Calculated properties

YRbS<sub>2</sub> in P6<sub>3</sub>/mmc by HSE06 -> computed bandgap energy 3.37 eV [observed: YRbS2 (R-3m): band gap 4.04 eV (doped, band edge in photoluminescence excitation)]
Zn<sub>2</sub>CaSrCl<sub>8</sub> in I-4, +1.8% shear strain between [001] and [110] by optB86b-vdW -> computed bandgap energy 4.38 eV
AuAgO<sub>2</sub> in Cmcm by SCAN -> computed bandgap energy 0.44 eV
TiPt2Se6 in P-3m1, at 6 GPa by HSE06+D3(BJ) -> computed bandgap energy 0.00 eV
Bi<sub>2</sub>Se<sub>2</sub>IBr in Pm by TASK -> computed bandgap energy 2.27 eV
CoGdSi<sub>3</sub> in Fmm2 by HISS -> computed bandgap energy 0.00 eV
HfTiB4 in P6/mmm, 2 + 2 superlattice by HSE06 -> computed bandgap energy 0.00 eV
CuGdO<sub>2</sub> in P6<sub>3</sub>/mmc, -3% biaxial strain in the (0001) plane by HSE06 -> computed bandgap energy 3.88 eV
SnZn<sub>2</sub>GeP<sub>4</sub> in I-4 by HISS -> computed bandgap energy 2.29 eV
AsOF in R-3m by DD-r²SCANH -> computed bandgap energy 5.28 eV
In<sub>3</sub>Na<sub>3</sub>SeS<sub>5</sub> in P31m, at 0.5 GPa by evGW0@r²SCAN -> computed bandgap energy 3.20 eV
BeMgGe2As4 in I-42m by r²SCAN+SOC -> computed bandgap energy 0.00 eV
ZrNi4Ag in F-43m, -1.2% biaxial strain in the (001) plane by MN12-SX -> computed bandgap energy 0.00 eV
BaCaN4 in C2, -3% biaxial strain in the (001) plane, other dimensions held by HSE06 -> computed bandgap energy 0.00 eV
wurtzite zinc(II) oxide, +1% uniaxial strain along [1-100] by HSE06 -> computed bandgap energy 2.34 eV [observed: unstrained ZnO (wurtzite, P63mc): band gap 3.37 eV]
Nb3RuCN3 in Pm by r²SCAN+SOC -> computed bandgap energy 0.00 eV